{"compound": "monoclinic intermetallic Sc4AlGa3", "space_group": "Cm", "system": "at a pressure of 20 GPa", "method": "r2SCAN", "a-axis lattice constant [Å]": 6.484, "b [Å]": 7.952, "unit cell dimension c [Å]": 5.340, "ρ [g/cc]": 5.249, "mean nearest-neighbor separation [Å]": 2.599, "shortest center-to-vertex distance in the Al coordination polyhedron [Å]": 2.502}
{"compound": "tetragonal intermetallic Hf2ZrAl", "space_group": "P4/mmm", "method": "r2SCAN", "a-axis lattice constant [Å]": 4.339, "unit cell dimension c [Å]": 4.342, "ρ [g/cc]": 9.652, "mean nearest-neighbor separation [Å]": 3.068}
{"compound": "wurtzite GaP", "method": "r2SCAN", "a-axis lattice constant [Å]": 3.842, "unit cell dimension c [Å]": 6.337, "ρ [g/cc]": 4.128, "mean nearest-neighbor separation [Å]": 2.358, "shortest center-to-vertex distance in the Ga coordination polyhedron [Å]": 2.358, "maximum distance from Ga to its first-shell neighbors [Å]": 2.369, "experiment": "GaP (P63mc): a = 3.839, c = 6.34 Å (nanostructure, powder X-ray diffraction); GaP (zinc blende, F-43m): density 4.138 g/cm³"}
{"compound": "orthorhombic AlB2N3", "space_group": "Imm2", "method": "r2SCAN", "a-axis lattice constant [Å]": 2.724, "b [Å]": 8.176, "unit cell dimension c [Å]": 3.914, "ρ [g/cc]": 3.452, "mean nearest-neighbor separation [Å]": 1.615, "shortest center-to-vertex distance in the B coordination polyhedron [Å]": 1.572}
{"compound": "rhombohedral InGa3As2Sb2", "space_group": "R3m", "system": "biaxially strained by -3% in the (11-20) plane", "method": "r2SCAN", "a-axis lattice constant [Å]": 4.176, "unit cell dimension c [Å]": 40.63, "ρ [g/cc]": 5.679, "mean nearest-neighbor separation [Å]": 2.505, "shortest center-to-vertex distance in the As coordination polyhedron [Å]": 2.413, "maximum distance from As to its first-shell neighbors [Å]": 2.553}
{"compound": "orthorhombic lanthanum bismuth aluminum oxide LaBiAl2O6", "space_group": "Imm2", "system": "under uniaxial strain of +1.5% in the [100] direction", "method": "HSE06", "a-axis lattice constant [Å]": 5.446, "b [Å]": 7.482, "unit cell dimension c [Å]": 5.418, "ρ [g/cc]": 7.490, "mean nearest-neighbor separation [Å]": 1.976, "shortest center-to-vertex distance in the Bi coordination polyhedron [Å]": 2.340}
{"compound": "hexagonal tungsten molybdenum sulfide W3MoS8", "space_group": "P-6m2", "method": "r²SCAN+rVV10", "a-axis lattice constant [Å]": 3.171, "unit cell dimension c [Å]": 24.96, "ρ [g/cc]": 6.908, "mean nearest-neighbor separation [Å]": 2.406}
{"compound": "trigonal lanthanum hafnium niobium oxide LaHfNbO6", "space_group": "P-31c", "system": "biaxially strained by +0.5% in the (0001) plane", "method": "r2SCAN", "a-axis lattice constant [Å]": 5.420, "unit cell dimension c [Å]": 10.17, "ρ [g/cc]": 6.501, "mean nearest-neighbor separation [Å]": 2.058, "shortest center-to-vertex distance in the Hf coordination polyhedron [Å]": 2.081, "maximum distance from Hf to its first-shell neighbors [Å]": 2.081}
{"compound": "monoclinic intermetallic PdAu", "space_group": "C2/m", "method": "r2SCAN", "a-axis lattice constant [Å]": 9.417, "b [Å]": 2.859, "unit cell dimension c [Å]": 4.888, "ρ [g/cc]": 15.56, "mean nearest-neighbor separation [Å]": 2.811, "β (conventional cell) [°]": 100.3}
{"compound": "tetragonal aluminum tin selenide Al2SnSe", "space_group": "I-42d", "system": "biaxially strained by +3% in the (110) plane", "method": "r2SCAN", "a-axis lattice constant [Å]": 6.013, "unit cell dimension c [Å]": 12.45, "ρ [g/cc]": 3.716, "mean nearest-neighbor separation [Å]": 2.598, "shortest center-to-vertex distance in the Se coordination polyhedron [Å]": 2.583, "maximum distance from Se to its first-shell neighbors [Å]": 2.640}
{"compound": "Cu5Si", "space_group": "Cmmm", "method": "r2SCAN", "a-axis lattice constant [Å]": 3.615, "b [Å]": 10.56, "unit cell dimension c [Å]": 3.629, "ρ [g/cc]": 8.288, "mean nearest-neighbor separation [Å]": 2.505, "experiment": "Cu5Si (cubic, P4332): density 7.9 g/cm³"}
{"compound": "orthorhombic TiSi3C4", "space_group": "Amm2", "system": "biaxially strained by +2% in the (001) plane", "method": "r2SCAN", "a-axis lattice constant [Å]": 3.195, "b [Å]": 6.441, "unit cell dimension c [Å]": 8.763, "ρ [g/cc]": 3.318, "mean nearest-neighbor separation [Å]": 1.916, "shortest center-to-vertex distance in the C coordination polyhedron [Å]": 1.894}
{"compound": "Ag2SnPbBr6", "space_group": "Cm", "system": "+2% biaxial strain in the (001) plane", "method": "r2SCAN", "a-axis lattice constant [Å]": 12.28, "b [Å]": 9.075, "unit cell dimension c [Å]": 7.810, "ρ [g/cc]": 4.520, "mean nearest-neighbor separation [Å]": 2.739, "shortest center-to-vertex distance in the Br coordination polyhedron [Å]": 2.644}
{"compound": "ZrAgAl", "space_group": "P-6m2", "method": "r2SCAN", "a-axis lattice constant [Å]": 4.506, "unit cell dimension c [Å]": 3.180, "ρ [g/cc]": 6.715, "mean nearest-neighbor separation [Å]": 2.750}
{"compound": "trigonal strontium zinc fluoride SrZn2F6", "space_group": "P-31m", "system": "under uniaxial strain of -1% in the [1-100] direction", "method": "r2SCAN", "a-axis lattice constant [Å]": 5.274, "unit cell dimension c [Å]": 5.235, "ρ [g/cc]": 4.346, "mean nearest-neighbor separation [Å]": 2.071, "shortest center-to-vertex distance in the F coordination polyhedron [Å]": 2.024, "maximum distance from F to its first-shell neighbors [Å]": 2.033}
{"compound": "hexagonal intermetallic ZrAuAl", "space_group": "P6_3/mmc", "system": "under uniaxial strain of -1.5% in the [11-20] direction", "method": "r2SCAN", "a-axis lattice constant [Å]": 4.418, "unit cell dimension c [Å]": 6.565, "ρ [g/cc]": 9.513, "mean nearest-neighbor separation [Å]": 2.693, "shortest center-to-vertex distance in the Au coordination polyhedron [Å]": 2.533, "maximum distance from Au to its first-shell neighbors [Å]": 2.554}